MACE-MPA-0 (machine-learned potential) gives norsethite BaMgC2O6 in R-3m, no. 166 (geometry optimized from trigonal R32) a volume per atom of 12.8 Å³/atom. As measured, it has a volume of 12.21 Å³/atom (diffraction).
AM05 gives ScTaO4 in C2/m a volume per atom of 13.6 Å³/atom.
PBEsol predicts that a sheet of GeS has an ionisation energy of 4.54 eV.
r2SCAN predicts that Ca3MgO4 in P4/mmm, no. 123 has a volume per atom of 12.8 Å³/atom.
PET-OMat-S (machine-learned potential) gives Hf3Ti5N8 in P2/m, no. 10 a bulk modulus B of 253 GPa.
PBEsol gives rock-salt BN a volume per atom of 5.3 Å³/atom. Measurements on BN (F-43m) find a volume of 5.91 Å³/atom (diffraction).
PBE predicts that Sn3SSeTe in C2 has a computed energy gap of 0.00 eV.
PBEsol predicts that Ge has a crystal density of 5.286 g/cm3, a ⟨dNN⟩ of 2.456 Å, a unit-cell parameter a of 5.673 Å and an average of the 4 shortest interatomic distances from the Ge site of 2.456 Å. Experimentally, Ge (Fd-3m) has a density of 5.32 g/cm³ (α) and a = 5.65 Å (diamond, 290 K).
LDA predicts that In3Sb in Pmm2, no. 25 (under biaxial strain of -1.2% in the (100) plane) has a maximum distance from In to its first-shell neighbors of 3.433 Å and a lattice strain Δd/d0 of the (100) planes of 0.780 %.
PBE predicts that MgZn2O3 in Cm, no. 8 has an energy difference ΔE with respect to the Cmc21 arrangement having 33% dissimilar-atom pairs of -1.288 meV per atom.
PBE gives TiWSi4 in F222, no. 22 (remark: doubtful: it includes the strain energy of another functional's geometry) a formation enthalpy of -0.41 eV/atom.
PBEsol predicts that SnS2 in Fd-3m (-0.8% uniaxial strain along [111]) has a unit-cell parameter a of 10.34 Å, a crystal density of 4.398 g/cm3, a ⟨dNN⟩ of 2.569 Å, a smallest first-neighbour distance of tin of 2.566 Å, a maximum distance from Sn to its first-shell neighbors of 2.574 Å and an average Poisson strain of 0.140 %. Experimentally, unstrained SnS2 (α) has a density of 4.5 g/cm³.
r2SCAN gives cotunnite (PbCl2) in Pnma, no. 62 (under biaxial strain of +1.5% in the (001) plane) a volume per atom of 27.1 Å³/atom. As measured, unstrained PbCl2 (Pnma) has a volume of 25.91 Å³/atom (diffraction).
vdW-DF predicts that BVO4 in I-4 (+1.6% uniaxial strain along [110]) (remark: doubtful) has a direction-averaged hole mass mh (harmonic mean) of 2.689 m₀.
MACE-MPA-0+D3(BJ) (machine-learned potential) predicts that CdAl2Te4 in Fd-3m, no. 227 has a bulk modulus B of 53 GPa.
PBEsol predicts that thortveitite (Sc2Si2O7) (biaxially strained by +2% in the (001) plane, cell otherwise fixed) (remark: doubtful) has a direction-averaged hole mass mh (harmonic mean) of 2.056 m₀.
PBE gives InGaAl2N4 in Cm, no. 8 a smallest first-neighbour distance of gallium of 1.923 Å and a maximum distance from Ga to its first-shell neighbors of 2.047 Å.
PBE predicts that HfO2 in Pca21 has a volume per atom of 11.4 Å³/atom. In the lab, HfO2 (P21/c) shows a volume of 11.53 Å³/atom (diffraction).
PBEsol predicts that Ag5In3Sb4 in Pmm2, no. 25 (under biaxial strain of +1.6% in the (001) plane) has a maximum distance from Ag to its first-shell neighbors of 3.370 Å and a lattice strain Δd/d0 of the (001) planes of -2.439 %.
PET-OMAD-S (machine-learned potential) gives SiWO5 in I4mm, no. 107 a volume per atom of 14.8 Å³/atom.
WC predicts that Tl2InBr3 in Cmmm has a direction-averaged hole mass mh (harmonic mean) of 0.308 m₀.
PBEsol predicts that OsFe5Pt2 in Cmmm, no. 65 has a density of states N(E) averaged over approximately EF ± 0.2 eV of 1.220 states/eV per atom, a near-EF spin polarization of -1.10 % and a maximum spin magnetic moment on a single atom of 2.635 μB.
HSE06 predicts that SnSrHf2O6 in P4/mmm, no. 123 (at 12 GPa) has a computed minimum direct energy gap of 4.134 eV.
PBEsol gives BaZrO2Se in P4/mmm, no. 123 (at 5 GPa) a volumetric strain of -4.291 %.
MACE-MPA-0 (machine-learned potential) gives SrSnO3 in R-3, no. 148 (-1% strain applied along the [0001] axis) an elastic strain energy of 0.589 meV per atom and a σ_uniaxial (tensile > 0) of -1.219 GPa.
PET-MAD-S 1.6 (machine-learned potential) predicts that TiWCP in R3m, no. 160 has a volume per atom of 12.7 Å³/atom.
vdW-DF-cx gives hexagonal MoP (under biaxial strain of +2% in the (10-10) plane) a volume per atom of 14.6 Å³/atom. As measured, unstrained MoP (P-6m2) has a volume of 14.35 Å³/atom (diffraction).
PBEsol gives Sc2GaAlN4 in Imm2, no. 44 (+1% strain applied along the [010] axis) (remark: doubtful) an electron band mass of 0.27 m₀.
LDA predicts that MgZnSe2 in R-3m, no. 166 (at 0.5 GPa) (remark: doubtful) has a softest optical mode frequency at q = 0 (negative if unstable) of 45.90 1/cm.
LDA gives YNiC2 in Amm2, no. 38 (under biaxial strain of -2% in the (001) plane) a volume per atom of 11.2 Å³/atom.
SevenNet-0 (machine-learned potential) predicts that SbGaN2 in P3m1 has a volume per atom of 17.1 Å³/atom.
PET-OMAD-S (machine-learned potential) predicts that C15 TaV2 in Fd-3m (+3.6% biaxial strain in the (001) plane, other dimensions held) has an elastic strain energy of 42.69 meV per atom and an average in-plane normal stress (+ tensile, − compressive) of 12.45 GPa.